Calculated properties

Crystal & Space group & Case & Functional & Result & experiment \\
\hline
MgGa$_2$SnN$_4$ & Pmm2 & -3.6% uniaxial strain along [010] & HSE06 & lattice constant a 3.276 Å; lattice constant b 6.355 Å; lattice constant c 4.755 Å; density 5.677 g/cm³; mean distance to the nearest neighbour 1.957 Å; shortest distance from Ga to its first shell of neighbours 1.878 Å & - \\
Na2ZrSeO6 & R-3 & - & HSE06 & lattice constant a 5.372 Å; lattice constant c 13.18 Å; density 4.723 g/cm³; mean distance to the nearest neighbour 1.933 Å; shortest distance from Zr to its first shell of neighbours 2.064 Å; longest distance from Zr to its first shell of neighbours 2.064 Å & - \\
C$_4$H$_{12}$Si & Pnma & - & HSE06+D3 & lattice constant a 12.80 Å; lattice constant b 7.990 Å; lattice constant c 6.190 Å; density 0.925 g/cm³; mean distance to the nearest neighbour 1.138 Å; shortest distance from C to its first shell of neighbours 1.092 Å & a = 13.131, b = 8.198, c = 6.329 Å (single crystal, 100 K, single-crystal X-ray diffraction, on the paper's own axes) \\
Hf$_2$ZrSe$_4$Te$_2$ & P$\bar{3}$m1 & +1% biaxial strain in the (0001) plane & r2SCAN+D3(BJ) & lattice constant a 3.868 Å; lattice constant c 19.09 Å; density 6.843 g/cm³; mean distance to the nearest neighbour 2.727 Å; shortest distance from Se to its first shell of neighbours 2.663 Å; longest distance from Se to its first shell of neighbours 2.708 Å & - \\